{"compound": "beta-brass (CuZn)", "method": "r²SCAN", "electron-phonon coupling constant λ": 0.299, "electrons' mean free path at 300 K [nm]": 18.53}
{"compound": "Cd₂ZnS₃", "space_group": "P3m1, No. 156", "method": "GW (G0W0 from PBE)", "computed band gap [eV]": 2.17}
{"compound": "TiWRuAl", "space_group": "F4̄3m, No. 216", "method": "r²SCAN", "bulk modulus [GPa]": 208}
{"compound": "MoW₂", "space_group": "I4/mmm, No. 139", "method": "PBEsol", "phonon-limited resistivity at 300 K [μΩ cm]": 5.5}
{"compound": "HfZrCO", "space_group": "P4/mmm, No. 123", "method": "SevenNet-0 (machine-learned potential)", "elastic constant C44 [GPa]": 85.30, "Poisson's ratio (Hill average)": 0.324, "longitudinal speed of sound in a polycrystal [km/s]": 6.400, "transverse speed of sound in a polycrystal [km/s]": 3.263, "elastic Debye temperature [K]": 471.0}
{"compound": "Li₃Sb (lithium antimonide)", "space_group": "Fm3̄m, No. 225", "method": "PBEsol+D3(BJ)", "computed smallest direct gap [eV]": 2.903, "measured": "Li3Sb (Fm-3m): smallest direct gap 3.1 eV (film, optical)"}
{"compound": "NaTiSe₂", "space_group": "R3̄m, No. 166", "system": "on the lattice of NaTiS2", "method": "PBEsol", "mean distance to the nearest neighbour [Å]": 2.563, "mean distance from the Se site to its 3 nearest neighbours [Å]": 2.511}
{"compound": "KTiS₂", "space_group": "P3̄m1, No. 164", "method": "PET-MAD-S 1.6 (machine-learned potential)", "volume [Å³/atom]": 20.5}
{"compound": "ScAlN₂", "space_group": "P3m1, No. 156", "system": "-1.5% biaxial strain in the (0001) plane", "method": "PBEsol", "remark": "doubtful", "hole mass (harmonic mean over directions) [m_e]": 3.199}
{"compound": "face-centered cubic gold", "method": "EAM (force field)", "volume [Å³/atom]": 17.0, "measured": "volume 16.96 Å³/atom (diffraction)"}
{"compound": "Ti₃CdC", "space_group": "Pm3̄m, No. 221", "method": "PET-OMat-S (machine-learned potential)", "remark": "without LO-TO splitting", "top optical phonon [cm-1]": 643}
{"compound": "Pb₂SnSSe₂", "space_group": "I4mm, No. 107", "method": "PBEsol", "bulk modulus [GPa]": 56}
{"compound": "BeTe", "space_group": "F-43m", "system": "-0.8% biaxial strain in the (001) plane", "method": "PBEsol+D3", "volume [Å³/atom]": 21.5}
{"compound": "NbRe₂", "space_group": "I4/mmm, No. 139", "method": "PBEsol", "phonon-limited resistivity at 300 K [μΩ cm]": 15.0}
{"compound": "RuO2", "space_group": "P42/mnm", "system": "+2.25% uniaxial strain along [110], other dimensions held", "method": "SevenNet-0 (machine-learned potential)", "energy relative to the unstrained cell [meV/atom]": 5.894, "uniaxial stress, positive in tension [GPa]": 7.747}
{"compound": "K₄Li₄TeS₃", "space_group": "I4mm, No. 107", "method": "PET-OMAD-S (machine-learned potential)", "transverse speed of sound in a polycrystal [km/s]": 2.542, "elastic Debye temperature [K]": 294.5}
{"compound": "TaMo", "space_group": "P4/nmm, No. 129", "system": "on the lattice of WMo", "method": "r²SCAN", "density of states within about 0.2 eV of the Fermi level [states/eV per atom]": 0.541, "mean Fermi velocity [10⁵ m/s]": 7.882}
{"compound": "rock-salt barium telluride", "method": "WC", "mean electron mass [m_e]": 0.35}
{"compound": "2H-SnS2", "space_group": "P-3m1", "system": "-0.75% uniaxial strain along [1-100]", "method": "SevenNet-l3i5+D3(BJ) (machine-learned potential)", "volume [Å³/atom]": 22.5}
{"compound": "SrPd₂Ge₂", "space_group": "I4/mmm, No. 139", "system": "on the lattice of CaPd2Ge2", "method": "PBE", "density of states within about 0.2 eV of the Fermi level [states/eV per atom]": 0.567}
{"compound": "MgCdSe2", "space_group": "P3m1", "method": "PBEsol", "mean electron mass [m_e]": 0.12}
{"compound": "cubic gallium arsenide", "system": "-3% biaxial strain in the (111) plane", "method": "r2SCAN+rVV10", "volume [Å³/atom]": 21.5, "measured": "unstrained GaAs (F-43m): volume 22.59 Å³/atom (diffraction)"}
{"compound": "WB₂ (tungsten diboride)", "space_group": "R3̄m, No. 166", "method": "PBEsol", "phonon-limited resistivity at 300 K [μΩ cm]": 10.6, "measured": "WB2 (P63/mmc): resistivity 23.49 μΩ cm (polycrystal, 295 K, four-point probe)"}
{"compound": "AgCuPt", "space_group": "F-43m", "method": "revPBE", "energy of formation [eV/atom]": 0.30}
{"compound": "Hf₂CO", "space_group": "R3m, No. 160", "method": "AM05", "remark": "doubtful", "mean Fermi velocity [10⁵ m/s]": 3.338}
{"compound": "MoHfC₂", "space_group": "P3̄m1, No. 164", "method": "PBEsol", "bulk modulus [GPa]": 280}
{"compound": "α-germanium telluride", "space_group": "R3m, No. 160", "system": "at 0.5 GPa", "method": "HSE06@PBE", "computed band gap [eV]": 0.73, "measured": "GeTe (R3m) at ambient pressure: optical gap 0.8 eV (crystalline, approximate absorption edge, probably Burstein-shifted above the true gap)"}
{"compound": "AlB2-type zirconium diboride", "method": "r²SCAN", "volume [Å³/atom]": 10.3, "measured": "volume 10.18 Å³/atom (diffraction)"}
{"compound": "AgMgPdSn", "space_group": "F4̄3m, No. 216", "method": "PBEsol", "density of states within about 0.2 eV of the Fermi level [states/eV per atom]": 0.259, "mean Fermi velocity [10⁵ m/s]": 10.81, "shear modulus (Hill average) [GPa]": 26.44, "Young's modulus (Hill average) [GPa]": 73.01, "elastic constant C11 [GPa]": 112.5, "elastic constant C12 [GPa]": 97.04}
{"compound": "MoTiN2", "space_group": "R3m", "method": "PET-MAD-S 1.6 (machine-learned potential)", "elastic constant C44 [GPa]": 15.54, "Poisson's ratio (Hill average)": 0.418, "longitudinal speed of sound in a polycrystal [km/s]": 6.649, "transverse speed of sound in a polycrystal [km/s]": 2.500, "elastic Debye temperature [K]": 370.7}
{"compound": "γ-TiAl", "space_group": "P4/mmm", "method": "r²SCAN", "density of states within about 0.2 eV of the Fermi level [states/eV per atom]": 0.780, "mean Fermi velocity [10⁵ m/s]": 4.153, "Drude plasma energy (mean over directions) [eV]": 4.990, "Drude plasma energy (in the basal plane) [eV]": 5.175, "Drude plasma energy (along c) [eV]": 4.598, "resistivity times mean free path, ρλ (mean over directions) [10⁻¹⁶ Ω m²]": 9.143}
{"compound": "AlB2-type vanadium diboride", "space_group": "P6/mmm, No. 191", "method": "vdW-DF-cx", "density of states within about 0.2 eV of the Fermi level [states/eV per atom]": 0.402, "mean Fermi velocity [10⁵ m/s]": 4.864, "Drude plasma energy (mean over directions) [eV]": 6.011, "Drude plasma energy (in the basal plane) [eV]": 5.727, "Drude plasma energy (along c) [eV]": 6.541, "resistivity times mean free path, ρλ (mean over directions) [10⁻¹⁶ Ω m²]": 7.234}